DFT results

## SiGe (space group Amm2)
LDA results
V/N: 21 Å³ per atom

## RbGeI$_{3}$ (rubidium germanium iodide) (space group Pm$\bar{3}$m, no. 221)
GGA-PBEsol results
V/N: 40 Å³ per atom
observed: volume 43.07 Å³/atom (diffraction)

## rock salt indium nitride, uniaxially strained by +1.5% along [001]
GFN1-xTB (tight binding) results
lowest q = 0 optical phonon frequency ν$_{opt}$ (minus sign if imaginary): 219.5 1/cm

## SnSi$_{2}$ (space group P6/mmm, no. 191), at 3 GPa
GFN1-xTB (tight binding) results
V/N: 17 Å³ per atom

## Ge$_{2}$SbScTe$_{5}$ (space group P3m1, no. 156)
rev-vdW-DF2 results
hole eff. mass (directional harmonic avg.): 0.123 m_e

## CrFe$_{3}$O$_{6}$ (space group R3, no. 146), under biaxial strain of +1% in the (0001) plane
GGA-PBEsol results
maximum local spin moment: 3.654 μ_B

## ScAgI$_{4}$ (space group P2/m, no. 10)
PBE+D3(BJ) results
V/N: 34 Å³ per atom

## YCo$_{4}$Ni (space group P$\bar{6}$m2, no. 187)
GGA-PBE results
average DOS within approximately ±0.2 eV of the Fermi level: 1.407 states/eV per atom
spin polarization around the Fermi energy: -75.66 %
maximum local spin moment: 1.517 μ_B

## Ti3Ta5C4 (space group P3m1), -3% biaxial strain in the (0001) plane
SCAN results
average DOS within approximately ±0.4 eV of the Fermi level: 0.578 states/eV per atom

## In$_{6}$PAs$_{3}$Sb$_{2}$ (space group P3m1, no. 156), under biaxial strain of -1.2% in the (0001) plane
GGA-PBE results
remark: doubtful: the k-mesh, or the interpolation on it, may be too coarse
minimum first-shell coordination distance d$_{min}$ of Sb: 3.113 Å
longest Sb–X distance (X = first-shell neighbor): 3.148 Å

## AlCNi$_{3}$ (space group Pm$\bar{3}$m, no. 221), using the MgCNi$_{3}$ cell parameters
GGA-PBEsol results
average DOS within approximately ±0.2 eV of the Fermi level: 0.450 states/eV per atom
maximum local spin moment: 0.000 μ_B

## Mn$_{3}$Fe$_{4}$Co (space group C2/m, no. 12), uniaxially strained by -2% along [100]
GGA-PBEsol results
longest Fe–X distance (X = first-shell neighbor): 2.435 Å
avg. transverse strain ε$_{T}$: 0.651 %